Q: What does TPSS give for TlY3 (space group Pm-3m)?
A: The mean density of states in a window of roughly ±0.2 eV centred on EF is 1.482 states/eV per atom and the ⟨vF⟩ is 2.324 10⁵ m/s.

Q: What does PET-MAD-S 1.6 (machine-learned potential) give for CsPH (space group C2/m)?
A: The lowest Γ-point phonon frequency excluding acoustic modes (imaginary reported as negative) is 43.55 cm⁻¹.

Q: What does PBEsol give for PbO (space group Fm-3m)?
A: The bulk modulus B is 101 GPa.
Experimentally, PbO (phase not stated) has a bulk modulus of 23.1 GPa.

Task: estimate the PET-MAD-S 1.6+D3(BJ) (machine-learned potential) result for LiScBaTe3 (space group P21/m).
Answer: Voigt–Reuss–Hill shear modulus 21.03 GPa, VRH-averaged elastic modulus E 52.76 GPa, Poisson's ratio (Voigt–Reuss–Hill average) 0.254, polycrystalline longitudinal elastic wave velocity vl 3.538 km s⁻¹, transverse wave speed cT in a polycrystalline solid 2.031 km s⁻¹ and ΘD (elastic) 213.7 K

Task: estimate the PET-OMat-S (machine-learned potential) result for SrCuAs (space group I41md).
Answer: second-order elastic constant C44 31.50 GPa, Poisson's ratio (Voigt–Reuss–Hill average) 0.237, polycrystalline longitudinal elastic wave velocity vl 4.291 km s⁻¹, transverse wave speed cT in a polycrystalline solid 2.518 km s⁻¹ and ΘD (elastic) 293.2 K

Q: What does r2SCAN give for SnHgPb2TeSe3 (space group Pm) (at 6 GPa)?
A: The length of lattice vector a is 7.301 Å, the b lattice parameter is 4.160 Å, the c-axis lattice parameter is 7.344 Å, the mass per unit volume is 8.738 g/cm3, the ⟨dNN⟩ is 2.892 Å and the shortest Te nearest-neighbour distance is 2.907 Å.

Q: What does BEEF-vdW give for Fe2ZrB4 (space group Immm) (remark: doubtful: it includes the strain energy of another functional's geometry)?
A: The formation enthalpy is -0.5 eV/atom.

Q: What does r²SCAN+D3(BJ) give for Sn3NbSe6Te2 (space group P3m1)?
A: The mass per unit volume is 6.339 g/cm3, the ⟨dNN⟩ is 2.768 Å, the length of lattice vector a is 3.700 Å, the c-axis lattice parameter is 26.03 Å and the average distance from the Sn site to its 6 nearest neighbors is 2.912 Å.

Task: estimate the rigid-ion Morse (force field) result for Al2Zn3O6 (space group R3m).
Answer: lowest Γ-point phonon frequency excluding acoustic modes (imaginary reported as negative) 61.43 cm⁻¹

Task: estimate the DD-PBE0 result for C8H18N4O6 (space group P21/c).
Answer: calculated Eg (direct) 7.562 eV

Task: estimate the GW (G0W0@r²SCAN) result for B8P6SbAs (space group Amm2) (-1.2% [001] uniaxial strain).
Answer: calculated Eg (direct) 1.772 eV

Q: What does MACE-MPA-0 (machine-learned potential) give for NiCuCo4W2 (space group P4/nmm)?
A: The second-order elastic constant C44 is 151.6 GPa, the Poisson's ratio (Voigt–Reuss–Hill average) is 0.302, the polycrystalline longitudinal elastic wave velocity vl is 5.691 km s⁻¹, the transverse wave speed cT in a polycrystalline solid is 3.033 km s⁻¹ and the ΘD (elastic) is 442.4 K.

Q: What does GFN1-xTB (tight binding) give for NbSe2 (space group Pa-3)?
A: The transverse wave speed cT in a polycrystalline solid is 1.817 km s⁻¹ and the ΘD (elastic) is 226.2 K.
In experiments on NbSe2 (layered hexagonal, P63/mmc), the Debye temperature is 224 K (single crystal, calorimetric, specific heat).

Q: What does r2SCAN give for WCrN2 (space group Cm)?
A: The mean density of states in a window of roughly ±0.4 eV centred on EF is 0.360 states/eV per atom and the max. atomic spin moment ms is 2.903 Bohr magnetons.

Q: What does r2SCAN give for Zr5Hf2C3N4 (space group R3m) (at 4 GPa)?
A: The atomic volume is 12 A^3/atom.

Q: What does r2SCAN give for Sr2CN2Cl2 (space group P-3m1)?
A: The formation enthalpy is -1.7 eV/atom.

Q: What does GFN1-xTB (tight binding) give for r-BN (space group R3m) (strained +4.5% in shear between [1-100] and [11-20]) (remark: doubtful)?
A: The harmonic average of the effective mass of holes over crystal directions is 1.297 mₑ.

Task: estimate the optB88-vdW result for AlFeLa2O6 (space group C2/m) (remark: doubtful: it includes the strain energy of another functional's geometry).
Answer: formation enthalpy -3.3 eV/atom

Task: estimate the PET-MAD-S 1.6 (machine-learned potential) result for In2Pd2AgNi (space group P3m1) (biaxial ε∥ = +1%, (11-20) plane).
Answer: strain energy 1.814 meV/atom and half-trace of the in-plane stress tensor (compression negative) 1.756 GPa

Q: What does optB86b-vdW give for Al2NaKGe2 (space group P4mm) (at 2 GPa)?
A: The atomic volume is 22 A^3/atom.

Q: What does PET-OMat-S (machine-learned potential) give for Li2HPSe4 (space group P1)?
A: The atomic volume is 22 A^3/atom.

Task: estimate the CHGNet 0.3.0 (machine-learned potential) result for PbNiNa2O4 (space group P2/m).
Answer: atomic volume 12 A^3/atom

Q: What does r²SCAN+D3(BJ) give for SnZr4S7Se3 (space group P3m1)?
A: The formation enthalpy is -1.5 eV/atom.

Q: What does HSE06 give for SnTiS2Se2 (space group P-3m1)?
A: The calculated band gap Eg is 0.6 eV.

Q: What does PBEsol give for SrK6F8 (space group R-3)?
A: The calculated band gap Eg is 5.4 eV.

Task: estimate the HSE06+D3 result for AlAgP2SeS5 (space group P1).
Answer: electron effective mass m* 0.36 mₑ

Q: What does PBEsol give for Mn3STe2 (space group P3m1)?
A: The mass per unit volume is 4.665 g/cm3, the ⟨dNN⟩ is 2.534 Å, the length of lattice vector a is 4.201 Å, the c-axis lattice parameter is 21.05 Å and the average distance from the Mn site to its 4 nearest neighbors is 2.604 Å.

Q: What does r2SCAN give for AuNaCaGeS4 (space group C2)?
A: The calculated Eg (direct) is 2.087 eV.

Q: What does LDA give for InPt5Co4 (space group P4/mmm)?
A: The bulk modulus B is 248 GPa.

Task: estimate the PBEsol result for Ga4InHg2 (space group C2/m).
Answer: atomic volume 21 A^3/atom

Task: estimate the r²SCAN+D3(BJ)+SOC result for BiAs7S12 (space group Pm) (remark: doubtful: it includes the strain energy of another functional's geometry).
Answer: formation enthalpy -0.2 eV/atom

Q: What does GFN1-xTB (tight binding) give for Ge2SiC (space group R-3m)?
A: The atomic volume is 19 A^3/atom.